Computed values

1. NiCoSi2 in No. 31, -1% (001) biaxial strain: PBEsol mean atomic volume 11.5 Å3/atom
2. Co3RuGe2Si2 in No. 8, -2% (001) biaxial strain: MACE-MPA-0 (machine-learned potential) mean atomic volume 13.0 Å3/atom
3. chalcopyrite silver indium selenide, -2% (001) biaxial strain: LDA mean atomic volume 26.4 Å3/atom [experiment: unstrained AgInSe2 (I-42d): volume 27.00 Å³/atom (diffraction)]
4. iron digermanide (FeGe2) in No. 69: PBE mean atomic volume 14.5 Å3/atom
5. GaBN2 in No. 156: MACE-MPA-0 (machine-learned potential) mean atomic volume 8.6 Å3/atom
6. Ni5Pd4Fe2Mn in No. 25, +2% (001) biaxial strain: PET-OMat-S (machine-learned potential) mean atomic volume 13.0 Å3/atom
7. Pt2TiZn in No. 225: r²SCAN mean atomic volume 15.0 Å3/atom
8. Al3As2Sb in No. 156, -0.5% (0001) biaxial strain: SevenNet-0+D3(BJ) (machine-learned potential) mean atomic volume 24.6 Å3/atom
9. NiCo2Fe in No. 123, -2% uniaxial strain parallel to [100]: LDA mean atomic volume 10.1 Å3/atom
10. NiFe in Fmmm: PBEsol mean atomic volume 10.8 Å3/atom [experiment: NiFe (P4/mmm): volume 11.49 Å³/atom (diffraction)]
11. TiZrBa2O6 in No. 123, -1.6% uniaxial strain parallel to [001]: rigid-ion Morse (force field) mean atomic volume 13.7 Å3/atom
12. Li2AuSb in F-43m: PBEsol mean atomic volume 17.3 Å3/atom [experiment: volume 16.71 Å³/atom (diffraction)]
13. titanium dioxide-II: GFN1-xTB (tight binding) mean atomic volume 9.2 Å3/atom [experiment: TiO2 (P42/mnm): volume 10.39 Å³/atom (diffraction)]
14. Zn2HgSe3 in No. 71, at p = 2.5 GPa: PET-OMAD-S (machine-learned potential) mean atomic volume 19.2 Å3/atom
15. Ba2Mn2As2O in P63/mmc: PET-OMat-S (machine-learned potential) (remark: not the ground state) mean atomic volume 25.6 Å3/atom
16. Pt3Fe2 in No. 166, ferromagnetic (11-20) planes stacked antiferromagnetically: rev-vdW-DF2 mean atomic volume 14.0 Å3/atom